DFT results

Experimentally, unstrained AgGaSe2 (I-42d) has a highest zone-centre phonon of 254.8 cm⁻¹ (Raman scattering).
Q: What does PET-OMAD-S+D3(BJ) (machine-learned potential) give for chalcopyrite AgGaSe2 in No. 122 (ε_[110] = +1.6%, uniaxial) (remark: without LO-TO splitting)?
A: The ω_max(Γ) is 248 cm^-1.

Q: What does DFT-r2SCAN give for RbMg4P2As in No. 123 (ε_[100] = +1.2%, uniaxial) (remark: without LO-TO splitting)?
A: The ω_max(Γ) is 357 cm^-1.

Task: estimate the DFT-HSE06 result for A15 V3Sn (uniaxial ε_[110] = -1.5%, ε_⊥ = 0) (remark: without LO-TO splitting).
Answer: ω_max(Γ) 276 cm^-1

Q: What does DFT-HSE06 give for TiRuCu2 in No. 123 (remark: without LO-TO splitting)?
A: The ω_max(Γ) is 251 cm^-1.

Q: What does DFT-r2SCAN give for Au2InGaSe4 in No. 82 (remark: without LO-TO splitting)?
A: The ω_max(Γ) is 228 cm^-1.

Q: What does DFT-r2SCAN give for LaAuTe in No. 129 (remark: without LO-TO splitting)?
A: The ω_max(Γ) is 126 cm^-1.

Task: estimate the DFT-r2SCAN result for NbNiSn in F-43m (at 1.5 GPa) (remark: without LO-TO splitting).
Answer: ω_max(Γ) 223 cm^-1

Q: What does r2SCAN+D3(BJ) give for ordered Mg0.5Cd0.5O in No. 160 (remark: without LO-TO splitting)?
A: The ω_max(Γ) is 578 cm^-1.

Q: What does DFT-r2SCAN give for RbHS in No. 63 (+2% biaxial strain in (001), no Poisson relaxation) (remark: without LO-TO splitting)?
A: The ω_max(Γ) is 2641 cm^-1.

Task: estimate the DFT-PBEsol result for CaAg2S2 in P-3m1 (remark: without LO-TO splitting).
Answer: ω_max(Γ) 259 cm^-1

Q: What does DFT-PBEsol give for TlLaF4 in No. 123 (remark: without LO-TO splitting)?
A: The ω_max(Γ) is 367 cm^-1.

Q: What does vdW-DF3-opt1 give for Sc2RuPt in No. 123 (remark: without LO-TO splitting)?
A: The ω_max(Γ) is 333 cm^-1.

Q: What does PET-OMat-S (machine-learned potential) give for Cu3SbS2Te2 in No. 35 (remark: without LO-TO splitting)?
A: The ω_max(Γ) is 275 cm^-1.

Q: What does PBEsol+SOC give for AuIn2 in No. 225 (ε_[111] = -0.8%, uniaxial) (remark: without LO-TO splitting)?
A: The ω_max(Γ) is 125 cm^-1.

Q: What does DFT-r2SCAN give for Ca3Ag2Zn2P4 in No. 164 (remark: without LO-TO splitting)?
A: The ω_max(Γ) is 303 cm^-1.

Task: estimate the GFN1-xTB (tight binding) result for Pb4SSe2Te in No. 123 (ε_biax = +1% in the (001) plane) (remark: without LO-TO splitting).
Answer: ω_max(Γ) 248 cm^-1

Task: estimate the DFT-r2SCAN result for SrRuO3 in I4/mcm (+1% biaxial strain in the (110) plane, other dimensions held) (remark: without LO-TO splitting).
Answer: ω_max(Γ) 626 cm^-1

Q: What does DFT (LDA) give for CdAlSbSe in No. 160 (remark: without LO-TO splitting)?
A: The ω_max(Γ) is 343 cm^-1.

Experimentally, SrC2 (I4/mmm) has a highest zone-centre phonon of 1850 cm⁻¹ (powder).
Task: estimate the DFT (LDA) result for SrC2 in No. 136 (remark: without LO-TO splitting).
Answer: ω_max(Γ) 1942 cm^-1

Task: estimate the DFT-PBEsol result for clinosafflorite (CoAs2) (remark: without LO-TO splitting).
Answer: ω_max(Γ) 332 cm^-1

Q: What does DFT-r2SCAN give for chalcopyrite AgAlTe2 (at a pressure of 2 GPa) (remark: without LO-TO splitting)?
A: The ω_max(Γ) is 328 cm^-1.

Task: estimate the DFT-PBEsol result for YAgSe2 in No. 164 (remark: without LO-TO splitting).
Answer: ω_max(Γ) 204 cm^-1

Task: estimate the rVV10 result for In3GaSe4 in R3m (-1.6% uniaxial strain along [11-20]) (remark: without LO-TO splitting).
Answer: ω_max(Γ) 243 cm^-1

Q: What does BEEF-vdW give for Na2CaCl4 in No. 65 (remark: without LO-TO splitting)?
A: The ω_max(Γ) is 249 cm^-1.

Task: estimate the DFT-r2SCAN result for K4GaBr5 in No. 79 (ε_biax = +1% in the (001) plane) (remark: without LO-TO splitting).
Answer: ω_max(Γ) 128 cm^-1

Q: What does DFT-HSE06 give for ordered In0.25Al0.75Sb in No. 156 (ε_biax = +3% in the (11-20) plane) (remark: without LO-TO splitting)?
A: The ω_max(Γ) is 310 cm^-1.

Q: What does HSE06+D3(BJ) give for Ti2PtS4Se2 in P3m1 (on the lattice of Hf2PtS4Se2) (remark: without LO-TO splitting)?
A: The ω_max(Γ) is 357 cm^-1.

Task: estimate the DFT-HSE06 result for CsRb2Ir3S6 in Cm (+2% biaxial strain in the (001) plane) (remark: without LO-TO splitting).
Answer: ω_max(Γ) 363 cm^-1

Task: estimate the DFT-r2SCAN result for FeNbF6 in No. 225 (ε_biax = +0.5% in the (001) plane) (remark: doubtful: the run may have ended in a false, metastable or unconverged electronic or spin state; without LO-TO splitting).
Answer: ω_max(Γ) 570 cm^-1

Task: estimate the DFT-PBEsol result for Zn2Al in No. 65 (remark: without LO-TO splitting).
Answer: ω_max(Γ) 262 cm^-1

Task: estimate the rVV10 result for PtSeTe in P-3m1 (remark: without LO-TO splitting).
Answer: ω_max(Γ) 189 cm^-1

As measured, unstrained MoS2 (P63/mmc) has a highest zone-centre phonon of 470 cm⁻¹ (300 K, infrared reflectivity).
Q: What does GFN1-xTB (tight binding) give for rhombohedral MoS2 (ε_[11-20] = -1.5%, uniaxial) (remark: doubtful: it relaxed to a cell whose proportions differ from the given one's by over 8%; without LO-TO splitting)?
A: The ω_max(Γ) is 406 cm^-1.